DFT results

At the r²SCAN level, GdY2Mg3Pd2Ag (space group Amm2, No. 38) shows a cell volume per atom of 22 Å³/atom.
According to r²SCAN, Li3Mg2SbO6 (space group C2/m, No. 12) has a cell volume per atom of 9 Å³/atom.
At the r²SCAN level, Mo12FeSi3 (space group Pmmm, No. 47) shows a cell volume per atom of 15 Å³/atom.
According to r²SCAN, Mg16Zn12Sn (space group Cm, No. 8) has a cell volume per atom of 18 Å³/atom.
According to r²SCAN, Ba4CuAu (space group P2_1/c, No. 14) has a cell volume per atom of 49 Å³/atom.
At the r²SCAN level, Rb3Ba2RhO6 (space group C2/m, No. 12) shows a cell volume per atom of 19 Å³/atom.
At the r²SCAN level, Ag3AmF8 (space group C2/m, No. 12) shows a cell volume per atom of 15 Å³/atom.
According to r2SCAN+rVV10, C16H12AgClN2O4S (space group P-1, No. 2) has a cell volume per atom of 11 Å³/atom.
Experiment gives TlMoO2(PO4) (Fddd) a volume of 14.89 Å³/atom (diffraction). According to r²SCAN, TlMoO2(PO4) (space group Fddd, No. 70) has a cell volume per atom of 15 Å³/atom.
At the r²SCAN level, Mg2UNb3N6 (space group C2/m, No. 12) shows a cell volume per atom of 11 Å³/atom.
According to r²SCAN, ScHf2ZrN4 (space group P2/m) has a cell volume per atom of 12 Å³/atom.
At the r2SCAN+rVV10 level, K2ReOBr5 (space group I4mm, No. 107) shows a cell volume per atom of 29 Å³/atom.
According to r²SCAN, Y3Pd2Pt (space group P2_1/m, No. 11) has a cell volume per atom of 22 Å³/atom.
At the r2SCAN+rVV10 level, Tl2Mn2InSe6 (space group C2/m, No. 12) shows a cell volume per atom of 25 Å³/atom.
According to r²SCAN, ScPd2Ag (space group P4/mmm, No. 123) has a cell volume per atom of 17 Å³/atom.
According to r²SCAN, Pa2Ir6B (space group Fm-3m, No. 225) has a cell volume per atom of 16 Å³/atom.
According to r2SCAN+rVV10, PbSmCuSe3 (space group Cmcm, No. 63) has a cell volume per atom of 24 Å³/atom.
According to r²SCAN, NiRh2Pd2 (space group P-3m1, No. 164) has a cell volume per atom of 14 Å³/atom.
At the r²SCAN level, Sr3Ca3Ag4 (space group Amm2) shows a cell volume per atom of 32 Å³/atom.
At the r²SCAN level, ScFe4Al8 (space group I4/mmm, No. 139) shows a cell volume per atom of 14 Å³/atom.
At the r2SCAN+U level, Sr4NiRh3O12 (space group Im-3m, No. 229) shows a cell volume per atom of 12 Å³/atom.
According to r²SCAN, CaPtCu4 (space group P-6m2) has a cell volume per atom of 15 Å³/atom.
According to r²SCAN, Sc3AsTe2 (space group C2/m, No. 12) has a cell volume per atom of 24 Å³/atom.
According to r²SCAN, BaCu3In2 (space group Cmcm) has a cell volume per atom of 22 Å³/atom.
At the r²SCAN level, Ti4C2AsSe (space group P-6m2, No. 187) shows a cell volume per atom of 13 Å³/atom.
According to r²SCAN, Ca2Mg2PuN4 (space group C2/m, No. 12) has a cell volume per atom of 15 Å³/atom.
According to r²SCAN, Pd3Ag4Au4 (space group Immm) has a cell volume per atom of 17 Å³/atom.
At the r²SCAN level, Zn2In2Sn (space group P4/mbm) shows a cell volume per atom of 22 Å³/atom.
According to r²SCAN, Sr3Ga10TiO20 (space group C2/m, No. 12) has a cell volume per atom of 13 Å³/atom.
According to r2SCAN+U, Na3Yb2CrO6 (space group C2/m, No. 12) has a cell volume per atom of 12 Å³/atom.
According to r²SCAN, La8CoZn2 (space group C2/m) has a cell volume per atom of 30 Å³/atom.
According to r2SCAN+rVV10, Cs2PbSnI6 (space group P4/mmm, No. 123) has a cell volume per atom of 48 Å³/atom.